Computed values

Iron-site chromium (CrFe) (site 1 of 2) in CuFe₃Pt₄ (space group P4/mmm) (8.33% Cr) was studied in PBEsol (remark: doubtful), where its lattice constant a equals 2.714 Å, its lattice constant c equals 14.55 Å, its mean distance from the doped site to its 12 nearest neighbours equals 2.668 Å and its change in volume per atom equals 0.291 %.

Within PBEsol, a (100) surface slab of BaBiCdF (about 9 Å thick (on the ordered crystal's own axes)) is found to have a lattice constant a of 4.630 Å, a lattice constant b of 9.645 Å, a mean distance to the nearest neighbour of 2.714 Å and a height between the outermost atoms of 7.426 Å.

In experiments on Al2O5Si (Pnma), a = 7.675, b = 5.775, c = 7.486 Å (diffraction, on the paper's own axes). Within r2SCAN, sillimanite (Al₂O₅Si) is found to have a lattice constant a of 7.680 Å, a lattice constant b of 5.767 Å and a lattice constant c of 7.499 Å.

Within r2SCAN, iron-site cadmium (CdFe) in FeNiPt₂ (space group P4/mmm) (1 in 8) is found to have a lattice constant a of 3.869 Å, a lattice constant c of 3.665 Å, a mean distance from the doped site to its 12 nearest neighbours of 2.760 Å and a change in volume per atom of 1.357 %.

Within r2SCAN, Rh₈W (space group I4/mmm) is found to have a lattice constant a of 8.101 Å, a lattice constant c of 3.814 Å, a density of 13.36 g/cm³, a mean distance to the nearest neighbour of 2.659 Å and a mean distance from Rh to its 12 nearest neighbours of 2.703 Å.

Within rVV10, NbS₈V₂W (space group Pmm2) is found to have a lattice constant a of 3.259 Å, a lattice constant b of 12.19 Å and a lattice constant c of 5.647 Å.

Within r2SCAN, GeIrTi (space group P-6m2) is found to have a lattice constant a of 4.256 Å and a lattice constant c of 2.863 Å.

Within r2SCAN, yttrium-site titanium (TiY) in Ga₂YZn₆ (space group P4/mmm) (1 in 4) is found to have a lattice constant a of 3.959 Å, a lattice constant c of 9.194 Å, a mean distance from the doped site to its 16 nearest neighbours of 3.216 Å and a change in volume per atom of -1.581 %.

Ba2UCuO6 (space group I4/m) was studied in PBEsol, where its lattice constant a equals 5.697 Å, its lattice constant c equals 8.963 Å, its density equals 7.674 g/cm³, its mean distance to the nearest neighbour equals 2.161 Å and its shortest distance between two atoms equals 1.964 Å.

Within r2SCAN, Ag substituting for Pd in LaPd2F8 (space group C2/m) (1 in 6) is found to have a lattice constant a of 8.058 Å, a lattice constant b of 7.860 Å, a lattice constant c of 5.719 Å, a mean distance from the doped site to its 4 nearest neighbours of 2.172 Å and a change in volume per atom of 0.857 %.

CdGeLi₂ (space group Fm-3m) was studied in r2SCAN, where its lattice constant a equals 6.379 Å, its density equals 5.091 g/cm³, its mean distance to the nearest neighbour equals 2.762 Å and its shortest distance between two atoms equals 2.762 Å.

Ag₄Se₈Sn₃ (space group R-3m) was studied in r2SCAN, where its lattice constant a equals 7.954 Å and its lattice constant c equals 20.52 Å.

Within r2SCAN, tellurium-site niobium (NbTe) in Ba₂CuO₆Te (space group I4/mmm) (1 in 4) (remark: doubtful: two programs disagree under PBEsol) is found to have a lattice constant a of 5.776 Å, a lattice constant c of 7.999 Å and a change in volume per atom of -1.933 %.

Within HSE06, In2Ga3AlSb6 (space group P-4m2) is found to have a lattice constant a of 4.438 Å and a lattice constant c of 18.87 Å.

Arsenic-site tellurium (TeAs) (next to 1 Al and 3 Ga) in ordered Ga₀.₅Al₀.₅As₀.₂₅Sb₀.₇₅ (space group Pm) (1 in 4) was studied in r2SCAN, where its lattice constant a equals 8.732 Å, its lattice constant b equals 4.303 Å, its lattice constant c equals 11.99 Å, its mean distance from the doped site to its 4 nearest neighbours equals 2.761 Å and its change in volume per atom equals 2.305 %.

Within r2SCAN, tin-site gallium (GaSn) in CuPd₉Sn₂ (space group P4/mmm) (1 in 4) is found to have a lattice constant a of 3.985 Å, a lattice constant c of 11.48 Å, a mean distance from the doped site to its 12 nearest neighbours of 2.773 Å and a change in volume per atom of -1.436 %.

Within r2SCAN, InS₂Sc₄Se (space group P2/m) is found to have a lattice constant a of 6.699 Å, a lattice constant b of 3.706 Å, a lattice constant c of 6.799 Å, a density of 4.531 g/cm³, a mean distance to the nearest neighbour of 2.659 Å and a mean distance from In to its 6 nearest neighbours of 2.834 Å.

Aluminum-site nickel (NiAl) (next to 9 Al and 3 Mo) in Al₅Mo (space group R-3c) (1 in 40) was studied in r2SCAN, where its lattice constant a equals 4.906 Å, its lattice constant c equals 26.02 Å, its mean distance from the doped site to its 12 nearest neighbours equals 2.722 Å and its change in volume per atom equals -0.596 %.

Co2PtCu4Al3 (space group P3m1) was studied in r2SCAN, where its lattice constant a equals 4.062 Å and its lattice constant c equals 9.999 Å.

Within r2SCAN, RbC2N2I3 (space group Pmmn) is found to have a lattice constant a of 6.951 Å, a lattice constant b of 16.18 Å and a lattice constant c of 4.455 Å.

As measured, O6SbScSr2 (P21/c) has a = 5.691, b = 5.678 Å (powder, 295 K, joint X-ray and neutron Rietveld refinement in P21/n, on the paper's own axes). As measured, O6SbScSr2 (tetragonal) has a density of 5.49 g/cm³. O₆SbScSr₂ (space group P2₁/c) was studied in HSE06, where its lattice constant a equals 5.686 Å, its lattice constant b equals 5.682 Å, its lattice constant c equals 9.830 Å, its density equals 5.609 g/cm³, its mean distance to the nearest neighbour equals 2.102 Å and its β of the conventional cell equals 125.3 °.

In the lab, O4SrW (I41/a) shows a = 5.4 Å (tetragonal). Within r2SCAN, tetragonal O₄SrW is found to have a lattice constant a of 5.432 Å and a lattice constant c of 11.93 Å.

Within HSE06, silicon-site iron (FeSi) in orthorhombic Ba₂O₄Si (1 in 4) is found to have a lattice constant a of 7.527 Å, a lattice constant b of 5.844 Å, a lattice constant c of 10.34 Å, a mean distance from the doped site to its 4 nearest neighbours of 1.761 Å and a change in volume per atom of 1.372 %.

Measurements on Fe4NdP12 (Im-3) find a = 7.808 Å (X-ray diffraction). Within PBEsol, filled skutterudite Fe₄NdP₁₂ is found to have a lattice constant a of 7.701 Å.

When Au (Fm-3m) is measured, the density is 19.32 g/cm³ (cast). Within r2SCAN, Au (space group Im-3m) is found to have a lattice constant a of 3.279 Å, a density of 18.55 g/cm³, a mean distance to the nearest neighbour of 2.840 Å and a mean distance from Au to its 8 nearest neighbours of 2.840 Å.

Within r2SCAN, Au₃Cu (space group Pmmn) is found to have a lattice constant a of 4.682 Å, a lattice constant b of 5.603 Å and a lattice constant c of 4.929 Å.

Within r2SCAN+D3(BJ), selenium-site phosphorus (PSe) (site 3 of 4) in ordered InTe₀.₃₇₅Se₀.₅S₀.₁₂₅ (space group P3m1) (1 in 12) is found to have a lattice constant a of 4.127 Å, a lattice constant c of 33.96 Å, a mean distance from the doped site to its 3 nearest neighbours of 2.527 Å and a change in volume per atom of -0.810 %.

CuS₃ScSn (space group P2₁/m) was studied in r2SCAN, where its lattice constant a equals 3.849 Å, its lattice constant b equals 9.770 Å and its lattice constant c equals 6.661 Å.

Measurements on FeNi3 (Pm-3m) find a = 3.552 Å (ordered Cu3Au type). Within PBEsol, awaruite (FeNi₃) is found to have a lattice constant a of 3.488 Å.

Iron-site ruthenium (RuFe) (next to 4 B, 5 Co, 3 Fe and 3 Ni) in B₄Co₄Fe₃Ni (space group Cm) (1 in 9) was studied in r2SCAN, where its lattice constant a equals 7.128 Å, its lattice constant b equals 4.172 Å, its lattice constant c equals 7.193 Å, its mean distance from the doped site to its 15 nearest neighbours equals 2.506 Å and its change in volume per atom equals 1.340 %.

Magnesium-site lithium (LiMg) in CCo₂MgRh (space group Pmmm) (1 in 6) was studied in r2SCAN, where its lattice constant a equals 3.789 Å, its lattice constant b equals 3.791 Å, its lattice constant c equals 4.014 Å, its mean distance from the doped site to its 12 nearest neighbours equals 2.728 Å and its change in volume per atom equals -0.944 %.

Sulfur-site nitrogen (NS) (site 2 of 3) in ordered CdS₀.₅Te₀.₅ (space group P3m1) (1 in 9) was studied in r2SCAN, where its lattice constant a equals 4.337 Å, its lattice constant c equals 21.57 Å, its mean distance from the doped site to its 4 nearest neighbours equals 2.208 Å and its change in volume per atom equals -2.949 %.